Simulation summary

Crystal & Space group & Case & expt. & Method & Remark & Result \\
\hline
M'-TaYO4 & - & Ir atom occupying an Y lattice site (IrY), 1-in-4 replacement & - & HSE06 & - & lattice parameter along the a axis 4.965 angstrom; lattice parameter b 5.721 angstrom; c-axis length 5.215 angstrom; ⟨d⟩ from the doped site to its 8 NNs 2.346 angstrom; change in average atomic volume 0.613 % \\
NiF2 & Cmmm, orthorhombic & Fe atom occupying a Ni lattice site (FeNi), 1-in-8 replacement & - & r2SCAN & - & lattice parameter along the a axis 6.575 angstrom; lattice parameter b 6.571 angstrom; c-axis length 3.090 angstrom; ⟨d⟩ from the doped site to its 6 NNs 2.048 angstrom; change in average atomic volume 1.060 % \\
stannite-type CoCu2GeS4 & - & Ga atom occupying a Ge lattice site (GaGe), 1-in-4 replacement & - & r2SCAN & not the ground state & lattice parameter along the a axis 5.239 angstrom; c-axis length 10.56 angstrom; ⟨d⟩ from the doped site to its 4 NNs 2.288 angstrom; change in average atomic volume -0.132 % \\
Bi5Se8 & F-43m, cubic & P atom occupying a Se lattice site (PSe) (4-fold site), 12.5% P substitution & - & r2SCAN & - & lattice parameter along the a axis 11.92 angstrom; ⟨d⟩ from the doped site to its 4 NNs 2.834 angstrom; change in average atomic volume -3.800 % \\
SnPtS2Te2 & Pm & Se substituting for Te (next to 1 Pt and 2 Sn), 12.5% Se & - & HSE06+D3 & - & lattice parameter along the a axis 5.869 angstrom; lattice parameter b 3.804 angstrom; c-axis length 6.518 angstrom; ⟨d⟩ from the doped site to its 3 NNs 2.618 angstrom; change in average atomic volume -0.671 % \\
InAl5Sb6 & Pm & Pb substituting for Al (site 3 of 5), 1 in 10 & - & r2SCAN & - & lattice parameter along the a axis 7.725 angstrom; lattice parameter b 4.445 angstrom; c-axis length 10.90 angstrom; ⟨d⟩ from the doped site to its 4 NNs 2.949 angstrom; change in average atomic volume 2.823 % \\
orthorhombic MgSiN2 & Pna2_1, orthorhombic & Sb atom occupying a Mg lattice site (SbMg), 12.5% Sb substitution & - & HSE06 & - & lattice parameter along the a axis 5.292 angstrom; lattice parameter b 6.538 angstrom; c-axis length 5.062 angstrom; ⟨d⟩ from the doped site to its 4 NNs 2.397 angstrom; change in average atomic volume 3.565 % \\
Nb2O5 & C2/m & Co substituting for Nb, 12.5% Co & - & PBEsol & - & lattice parameter along the a axis 8.649 angstrom; lattice parameter b 6.547 angstrom; c-axis length 5.998 angstrom; ⟨d⟩ from the doped site to its 5 NNs 1.803 angstrom; change in average atomic volume 0.653 % \\
Sn3Ge8Si3 & P1, triclinic & Pb atom occupying a Si lattice site (PbSi) (next to 4 Ge), 1-in-6 replacement & - & r2SCAN & - & lattice parameter along the a axis 4.145 angstrom; lattice parameter b 7.174 angstrom; c-axis length 12.48 angstrom; ⟨d⟩ from the doped site to its 4 NNs 2.689 angstrom; change in average atomic volume 2.969 % \\
Pt3SnS5Te3 & P1, triclinic & - & - & rVV10 & - & lattice parameter along the a axis 3.841 angstrom; lattice parameter b 6.581 angstrom; c-axis length 11.56 angstrom \\
ZnPd9Zr2 & P4/mmm, tetragonal & Ta atom occupying a Zr lattice site (TaZr), 1-in-4 replacement & - & r2SCAN & - & lattice parameter along the a axis 3.964 angstrom; c-axis length 11.76 angstrom; ⟨d⟩ from the doped site to its 12 NNs 2.775 angstrom; change in average atomic volume -0.871 % \\
CrAsTe & P2_13, cubic & - & - & PBEsol & - & lattice parameter along the a axis 6.273 angstrom; density 6.848 g/cm3; average nearest-neighbor distance ⟨dNN⟩ 2.558 angstrom; shortest interatomic distance 2.521 angstrom \\
GaPd2S3 & Cm, monoclinic & - & - & r2SCAN & - & lattice parameter along the a axis 6.460 angstrom; lattice parameter b 11.34 angstrom; c-axis length 6.632 angstrom; density 5.444 g/cm3; average nearest-neighbor distance ⟨dNN⟩ 2.275 angstrom; β (conventional cell) 108.0 ° \\
Cu8Ni4Sr & C2/m, monoclinic & Co atom occupying a Ni lattice site (CoNi), 1-in-8 replacement & - & PBEsol & - & lattice parameter along the a axis 9.601 angstrom; lattice parameter b 8.370 angstrom; c-axis length 4.711 angstrom; ⟨d⟩ from the doped site to its 10 NNs 2.449 angstrom; change in average atomic volume 0.118 % \\
AlLaBaS4 & P2_1/m, monoclinic & Gd atom occupying a La lattice site (GdLa), 1-in-4 replacement & - & PBEsol & - & lattice parameter along the a axis 6.569 angstrom; lattice parameter b 6.579 angstrom; c-axis length 8.430 angstrom; ⟨d⟩ from the doped site to its 6 NNs 2.814 angstrom; change in average atomic volume -0.738 % \\
Sn2Si5 & P1, triclinic & - & - & r2SCAN & - & lattice parameter along the a axis 4.048 angstrom; lattice parameter b 9.116 angstrom; c-axis length 10.00 angstrom \\
WTa4Te10 & Cm, monoclinic & Bi atom occupying a Te lattice site (BiTe) (site 5 of 10), 1-in-30 replacement & - & r2SCAN+rVV10 & - & lattice parameter along the a axis 6.326 angstrom; lattice parameter b 3.643 angstrom; c-axis length 35.11 angstrom; ⟨d⟩ from the doped site to its 3 NNs 2.974 angstrom; change in average atomic volume -0.187 % \\
MnPdO4 & P21/c & - & - & r2SCAN & - & lattice parameter along the a axis 5.431 angstrom; lattice parameter b 4.363 angstrom; c-axis length 5.413 angstrom \\
B2 MnNi & Pm-3m, cubic & Cu atom occupying a Ni lattice site (CuNi), 1-in-16 replacement & - & PBEsol & - & lattice parameter along the a axis 2.871 angstrom; ⟨d⟩ from the doped site to its 8 NNs 2.496 angstrom; change in average atomic volume 0.223 % \\
MgCaGe & Pnma, orthorhombic & - & b = 4.42, c = 8.34 Å (on the paper's own axes) & HSE06 & - & lattice parameter along the a axis 7.515 angstrom; lattice parameter b 4.452 angstrom; c-axis length 8.360 angstrom; density 3.254 g/cm3; average nearest-neighbor distance ⟨dNN⟩ 2.874 angstrom; shortest interatomic distance 2.759 angstrom \\
Mo & Im-3m & Sr substituting for Mo, 6.25% Sr & - & r2SCAN & - & lattice parameter along the a axis 3.187 angstrom; ⟨d⟩ from the doped site to its 8 NNs 2.827 angstrom; change in average atomic volume 3.387 % \\
ordered LaIn0.2Al0.8 & P4/mmm, tetragonal & Tl atom occupying an Al lattice site (TlAl) (site 2 of 2), 1-in-16 replacement & - & r2SCAN & - & lattice parameter along the a axis 3.837 angstrom; c-axis length 19.41 angstrom; ⟨d⟩ from the doped site to its 8 NNs 3.375 angstrom; change in average atomic volume 0.737 % \\
InAg6Sb & P4/mmm, tetragonal & Au atom occupying an Ag lattice site (AuAg) (next to 8 Ag, 2 In and 2 Sb), 1-in-24 replacement & - & r2SCAN & - & lattice parameter along the a axis 4.182 angstrom; c-axis length 8.629 angstrom; ⟨d⟩ from the doped site to its 12 NNs 2.992 angstrom; change in average atomic volume -0.008 % \\
InPd3 & Pm-3m, cubic & Co atom occupying an In lattice site (CoIn), 1-in-8 replacement & - & r2SCAN & doubtful: a missing or small moment may come from starting with too little spin, or none & lattice parameter along the a axis 3.982 angstrom; ⟨d⟩ from the doped site to its 12 NNs 2.756 angstrom; change in average atomic volume -1.745 % \\
Sr2ZrTaO6 & P-1 & - & - & r2SCAN & - & lattice parameter along the a axis 5.745 angstrom; lattice parameter b 5.749 angstrom; c-axis length 5.755 angstrom \\
Ca3V2O8 & C2/m & Nb substituting for V, 1 in 8 & - & HSE06 & - & lattice parameter along the a axis 10.09 angstrom; lattice parameter b 5.563 angstrom; c-axis length 6.746 angstrom; ⟨d⟩ from the doped site to its 4 NNs 1.834 angstrom; change in average atomic volume 1.716 % \\
rhombohedral FeBiO3 & R3c, rhombohedral & Au atom occupying a Fe lattice site (AuFe), 1-in-8 replacement & - & r2SCAN & - & lattice parameter along the a axis 5.616 angstrom; c-axis length 13.96 angstrom; ⟨d⟩ from the doped site to its 6 NNs 2.174 angstrom; change in average atomic volume 2.048 % \\
RbKCaH4 & I4mm & - & - & HSE06 & - & lattice parameter along the a axis 4.458 angstrom; c-axis length 14.49 angstrom; density 1.945 g/cm3; average nearest-neighbor distance ⟨dNN⟩ 2.412 angstrom; shortest interatomic distance 2.229 angstrom \\
CuSiO3 & Pmma & Al substituting for Si, 12.5% Al & - & r2SCAN+rVV10 & not the ground state & lattice parameter along the a axis 8.437 angstrom; lattice parameter b 2.838 angstrom; c-axis length 4.651 angstrom; ⟨d⟩ from the doped site to its 4 NNs 1.762 angstrom; change in average atomic volume -0.600 % \\
Ag3CsSe2 & C2/m, monoclinic & - & a = 16.742, b = 4.441, c = 9.097 Å (diffraction, on the paper's own axes) & HSE06 & - & lattice parameter along the a axis 16.91 angstrom; lattice parameter b 4.480 angstrom; c-axis length 9.285 angstrom; density 6.298 g/cm3; average nearest-neighbor distance ⟨dNN⟩ 2.799 angstrom; β (conventional cell) 112.9 ° \\
La5Ag2In & I4/mcm & - & - & r2SCAN & - & lattice parameter along the a axis 8.580 angstrom; c-axis length 13.63 angstrom \\
Al2AgLiSe4 & I-4, tetragonal & - & - & r2SCAN & - & lattice parameter along the a axis 5.940 angstrom; c-axis length 10.84 angstrom \\